{"compound": "tetragonal Cs₃SrSnCl₇", "space_group": "I4mm, No. 107", "method": "r2SCAN+rVV10", "volume per atom [Å³/atom]": 36.3}
{"compound": "trigonal PbMg₂I₆", "space_group": "P3̄m1, No. 164", "method": "r2SCAN+rVV10", "volume per atom [Å³/atom]": 36.7}
{"compound": "triclinic Na₈(O₂)(PO₄)₂", "space_group": "P1̄, No. 2", "method": "PBEsol", "volume per atom [Å³/atom]": 13.5}
{"compound": "orthorhombic CsCaI₃", "method": "r2SCAN", "volume per atom [Å³/atom]": 46.1}
{"compound": "ScTi2As3Se6", "space_group": "P-31m", "method": "r2SCAN", "volume per atom [Å³/atom]": 23.8}
{"compound": "trigonal BiSiI", "space_group": "P3m1, No. 156", "method": "r2SCAN+rVV10", "volume per atom [Å³/atom]": 35.0}
{"compound": "hexagonal TbThAl₄", "space_group": "P6/mmm, No. 191", "method": "r2SCAN", "volume per atom [Å³/atom]": 21.8}
{"compound": "tetragonal NbRh", "space_group": "P4/mmm, No. 123", "method": "r2SCAN", "volume per atom [Å³/atom]": 15.6, "measured": "volume = 15.38 Å³/atom (diffraction)"}
{"compound": "trigonal ScIr₄In₄", "space_group": "P3̄m1, No. 164", "method": "r2SCAN", "volume per atom [Å³/atom]": 18.2}
{"compound": "cubic ordered Zr₀.₇₅Ti₀.₂₅As", "space_group": "Pm3̄m, No. 221", "method": "r2SCAN+rVV10", "volume per atom [Å³/atom]": 19.6}
{"compound": "rhombohedral Rb₃BaAu₂Sn₂", "space_group": "R3̄m, No. 166", "system": "no spin", "method": "PBE", "volume per atom [Å³/atom]": 47.1}
{"compound": "orthorhombic SrSi₂O₅", "space_group": "Pmn2₁, No. 31", "method": "r2SCAN+rVV10", "volume per atom [Å³/atom]": 13.7}
{"compound": "AuCu3-type LuPd₃", "method": "r2SCAN", "volume per atom [Å³/atom]": 16.6, "measured": "volume = 16.43 Å³/atom (diffraction)"}
{"compound": "Pd2As3P", "space_group": "R-3", "method": "r2SCAN", "volume per atom [Å³/atom]": 17.6}
{"compound": "cubic ordered Na₀.₂₅Li₀.₇₅Cl", "space_group": "Pm3̄m, No. 221", "method": "r2SCAN", "volume per atom [Å³/atom]": 18.2}
{"compound": "orthorhombic TmPdAl", "space_group": "Pnma, No. 62", "method": "r2SCAN", "volume per atom [Å³/atom]": 19.1}